DFT results

With DFT-PBEsol, we obtain for W3Ta (Pm-3m) (on the lattice of TaCo3) a lowest zone-center optical phonon frequency (negative if imaginary) of 201.4 cm-1.

With DFT-PBEsol, we obtain for Ir2AgTi (P4/mmm) a DOS within ~0.2 eV of E_F of 0.775 states/eV per atom, an avg. Fermi velocity v_F of 3.115 10⁵ m/s, a Hill-averaged shear modulus G_H of 119.1 GPa, a Young's modulus E in the Hill approximation of 308.8 GPa, a C11 of 373.3 GPa and a C12 of 184.6 GPa.

With DFT-PBEsol, we obtain for Ti2RuCu (P4mm) a ΔE_f of -0.20 eV atom⁻¹.

With PET-OMAD-S (machine-learned potential), we obtain for MoReTaP3 (P-6) a Hill-averaged shear modulus G_H of 106.3 GPa, a Young's modulus E in the Hill approximation of 275.2 GPa, a C11 of 296.7 GPa, a C12 of 126.9 GPa, a C13 of 212.0 GPa and a C33 of 405.1 GPa.

Calculations on rock-salt NaBr (Fm-3m) with DFT-PBEsol yield a harmonic mean of the directional hole effective masses of 0.948 m₀, a Hill-averaged shear modulus G_H of 12.33 GPa, a Young's modulus E in the Hill approximation of 31.17 GPa, a C11 of 47.28 GPa and a C12 of 9.42 GPa. Experiment gives it a shear modulus of 11.58 GPa (NaCl structure, polycrystal, 298 K, Voigt-Reuss-Hill average of single-crystal constants, from single-crystal elastic constants), a Young's modulus of 29 GPa, a C11 of 48 GPa (4.2 K) and a C12 of 9.7 GPa (rock-salt, single crystal, 293 K).

Calculations on wurtzite ZnS (P63mc) (started as wurtzite) with DFT-PBE yield a volume per atom of 20.2 Å³/atom. Experimentally, it has a volume of 19.81 Å³/atom (diffraction).

Calculations on YRu2Ge2 (I4/mmm) with WC yield a volume per atom of 17.6 Å³/atom. Experimentally, it has a volume of 17.56 Å³/atom (diffraction).

With WC, we obtain for zinc-blende AlAs a conduction-band effective mass of 0.31 m₀. When it is measured, the electron mass is 0.71 m_e (density-of-states, X minimum).

With DFT-PBEsol, we obtain for AlGaSb2 (P-4m2) (remark: without LO-TO splitting) a highest-frequency Γ mode without LO–TO splitting of 325 cm-1.

Calculations on rutile SnO2 (P42/mnm) with MACE-MPA-0 (machine-learned potential) yield a volume per atom of 12.5 Å³/atom. As measured, it has a volume of 11.91 Å³/atom (diffraction).

Calculations on CaCu2Si2 (I4/mmm) with DFT-PBEsol yield a ΔE_f of -0.45 eV atom⁻¹.

Calculations on delafossite InAgO2 (+3.6% biaxial strain in the (0001) plane) with DFT-PBEsol yield a volume per atom of 15.4 Å³/atom. Experimentally, unstrained InAgO2 (R-3m) has a volume of 14.63 Å³/atom (diffraction).

Calculations on monoclinic Ga2S3 with PET-OMAD-S (machine-learned potential) (remark: without LO-TO splitting) yield a highest-frequency Γ mode without LO–TO splitting of 393 cm-1. Measurements on Ga2S3 (Cc) find a highest zone-centre phonon of 411 cm⁻¹ (powder, infrared spectroscopy).

Calculations on AlCuTi2 (P4/mmm) with DFT-PBEsol (remark: doubtful) yield an avg. Fermi velocity v_F of 2.447 10⁵ m/s.

With DFT-PBEsol, we obtain for gamma-AlTi (+1.5% biaxial strain in the (001) plane) a length of lattice vector a of 2.840 angstrom, a unit cell dimension c of 3.960 angstrom, a density of 3.892 g cm⁻³, an average nearest-neighbor distance of 2.820 angstrom, a smallest first-neighbour distance of titanium of 2.820 angstrom and a longest Ti bond length in the first coordination shell of 2.840 angstrom. As measured, AlTi (tetragonal P4/mmm) has a = 2.831, c = 4.067 Å (phase in multiphase Ta-doped Ti-Al alloy, XRD Rietveld refinement). As measured, unstrained AlTi (γ, tetragonal, P4/mmm) has a density of 3.84 g/cm³.

With DFT-PBEsol, we obtain for Nb2Mo3 (R-3m) a DOS within ~0.2 eV of E_F of 0.572 states/eV per atom, a Hill-averaged shear modulus G_H of 95.96 GPa, a Young's modulus E in the Hill approximation of 254.1 GPa, a C11 of 365.0 GPa, a C12 of 169.4 GPa and a C13 of 190.6 GPa.

With PET-OMAD-S (machine-learned potential), we obtain for half-Heusler ZnLiAs a Hill-averaged shear modulus G_H of 41.46 GPa, a Young's modulus E in the Hill approximation of 100.3 GPa, a C11 of 103.3 GPa, a C12 of 34.75 GPa, a C44 of 47.07 GPa and an isotropic Poisson ratio (VRH) of 0.210.

Calculations on A15 IrNb3 with WC yield a DOS within ~0.2 eV of E_F of 0.679 states/eV per atom.

Calculations on AlCu2Ag (P-3m1) with WC yield a DOS within ~0.2 eV of E_F of 0.273 states/eV per atom and an avg. Fermi velocity v_F of 8.021 10⁵ m/s.

Calculations on Cd2MgS3 (Imm2) with PET-OMAD-S (machine-learned potential) yield a volume per atom of 24.0 Å³/atom.

Calculations on MoTaN (R3m) with DFT-r2SCAN yield a DOS within ~0.2 eV of E_F of 0.583 states/eV per atom, an avg. Fermi velocity v_F of 3.695 10⁵ m/s, a Hill-averaged shear modulus G_H of 56.84 GPa, a Young's modulus E in the Hill approximation of 160.4 GPa, a C11 of 385.5 GPa and a C12 of 263.5 GPa.

Calculations on AlB2-type YB2 (P6/mmm) with DFT-PBE yield a DOS within ~0.2 eV of E_F of 0.325 states/eV per atom and an avg. Fermi velocity v_F of 6.030 10⁵ m/s.

Calculations on B2NP (P-4m2) (-1.5% biaxial strain in the (001) plane) with GFN1-xTB (tight binding) yield a conduction-band effective mass of 0.95 m₀.

Calculations on Zn2SeTe (P-4m2) with DFT-PBEsol yield a calculated VBM–CBM gap of 0.91 eV. Measurements on ZnSe0.5Te0.5 (alloy, F-43m) find a band gap of 2.12 eV.